Computed values

Ta-Cu compound TaCu3 (P-6m2) by EAM (force field) → V/N 13.5 Å3/atom
SrNiO3 (strontium nickelate) (P6_3mc) by PET-OMat-S (machine-learned potential) → frequency of the lowest Γ-point optical mode (negative values denote imaginary frequencies) 79.49 1/cm
C6CrSi4W (P3m1) by SevenNet-0 (machine-learned potential) → V/N 10.7 Å3/atom
NbO6Si2 (P-31m), uniaxial strain ∥ [0001]: -0.75% by r2SCAN → V/N 9.1 Å3/atom
Mn-Fe-Co-Ga compound MnFeCo4Ga2 (P4/mmm) by HSE06 → computed electronic band gap 0.00 eV
Cs2CrBr6 (Fm-3m), +1% uniaxial strain along [110] by PBEsol → net magnetic moment μ 0.23 μB/atom
WMoIr2Co4 (Amm2) by r2SCAN → density of states within about 0.2 eV of the Fermi energy 0.508 states/eV per atom, near-EF spin polarization 13.65 %, largest single-site spin moment (m_max) 1.173 Bohr magnetons
Ba-Ni-Cu compound BaNiCu2 (R3m), -1% biaxial strain parallel to (0001) by LDA → density of states within about 0.2 eV of the Fermi energy 0.563 states/eV per atom, average Fermi velocity 4.818 10⁵ m/s
cesium potassium vanadium fluoride Cs2KV2F9 (P6_3/mmc) by PBE+U → V/N 18.9 Å3/atom
C4H10Br2CuN10 (P-1), under an applied pressure of 4 GPa by MACE-MPA-0+D3(BJ) (machine-learned potential) → V/N 10.1 Å3/atom; vs experimental value: C4H10Br2CuN10 (P-1) at ambient pressure: volume = 11.06 Å³/atom (295 K, diffraction)
LiYbAu2P2 (P-3m1) by HSE06 → V/N 19.0 Å3/atom
zirconium titanium arsenide Zr3TiAs4 (P3m1), under an applied pressure of 5 GPa by r2SCAN → V/N 19.0 Å3/atom
Rh (rhodium metal) (Fm-3m) by LDA → density of states within about 0.2 eV of the Fermi energy 1.327 states/eV per atom, average Fermi velocity 6.064 10⁵ m/s
Ti-Cu-Ru compound Ti2Cu3Ru (Cmmm) by BLYP → density of states within about 0.2 eV of the Fermi energy 0.906 states/eV per atom
Ti-Co-Ni-Al compound TiCoNiAl (F-43m) by optB86b-vdW (remark: doubtful) → net magnetic moment μ 0.18 μB/atom
zirconium tin platinum selenide ZrSn2PtSe8 (P2/m), under an applied pressure of 4 GPa by r2SCAN+D3(BJ) → V/N 23.0 Å3/atom
Ni-Al compound Ni2Al3 (I4/mmm) by HSE06 → V/N 12.5 Å3/atom
Co-Cu compound CoCu (P-3m1) by PBEsol → element-resolved orbital moment for the most magnetic element 0.073 Bohr magnetons, ν_VRH 0.318, speed of sound (longitudinal, polycrystalline) 5.726 km/s, aggregate shear-wave velocity VS 2.958 km/s, Debye temperature ΘD from the average sound velocity 445.5 K
Mg-Zr-Rh-In compound MgZrRhIn (F-43m) by PBEsol → frequency of the lowest Γ-point optical mode (negative values denote imaginary frequencies) 144.2 1/cm
In3N2Sb (P31m), uniaxial strain ∥ [0001]: +2% by SCAN → density of states within about 0.4 eV of the Fermi energy 0.215 states/eV per atom
SiP2O7 (silicon pyrophosphate) (P6_3/m), +1% biaxial strain parallel to (0001) by WC → direction-averaged hole mass mh (harmonic mean) 1.800 m_0
yttrium lutetium aluminum oxide YLuAl2O6 (P-3m1), uniaxial strain ∥ [1-100]: +1% by r2SCAN → a-axis lattice constant 3.438 Å, lattice parameter c 11.39 Å, mass density 5.932 g/cm^3, ⟨dNN⟩ 1.925 Å, distance from aluminum to the closest atom in its first coordination shell 1.806 Å, longest Al bond length in the first coordination shell 1.990 Å
iridium cobalt ruthenium silicide Ir2CoRuSi2 (P3m1) by PET-OMat-S (machine-learned potential) → second-order elastic constant C44 98.98 GPa, ν_VRH 0.329, speed of sound (longitudinal, polycrystalline) 5.259 km/s, aggregate shear-wave velocity VS 2.656 km/s, Debye temperature ΘD from the average sound velocity 375.3 K
magnesium indium tin nitride MgIn2SnN4 (I-42m), keeping the MgIn2GeN4 lattice by PET-OMat-S (machine-learned potential) → second-order elastic constant C44 88.12 GPa, ν_VRH 0.351, speed of sound (longitudinal, polycrystalline) 6.190 km/s, aggregate shear-wave velocity VS 2.965 km/s, Debye temperature ΘD from the average sound velocity 411.7 K
C10HgMn2O10 (P-1), under biaxial strain of +4.5% in the (010) plane, other dimensions fixed by RS-DDH → computed electronic band gap 5.12 eV
C8HfSi3W4 (P3m1) by PET-MAD-S 1.6 (machine-learned potential) → V/N 12.2 Å3/atom
Zr2Si (dizirconium silicide) (P4/nmm) by r2SCAN → density of states within about 0.2 eV of the Fermi energy 0.630 states/eV per atom
MgPb4S2Se3 (R-3m) by LDA → computed electronic band gap 0.29 eV
Hg3Mg2Si4Sr2Zn (Cm) by PET-OMat-S (machine-learned potential) → frequency of the lowest Γ-point optical mode (negative values denote imaginary frequencies) 30.32 1/cm
palladium iron chloride PdFeCl4 (I-4), ↑↑ spin arrangement by WC → V/N 25.0 Å3/atom
HfS2Se2Sn (P2/m) by rev-vdW-DF2 → density of states within about 0.2 eV of the Fermi energy 0.207 states/eV per atom, Hill-averaged shear modulus GH 18.05 GPa, Young's modulus (Voigt–Reuss–Hill average) 45.98 GPa, ν_VRH 0.274
SnS2, sheet, +1% biaxial strain in its plane by LDA → strain energy 2.312 meV/atom, avg. in-plane σ2D (tension > 0) 0.954 N/m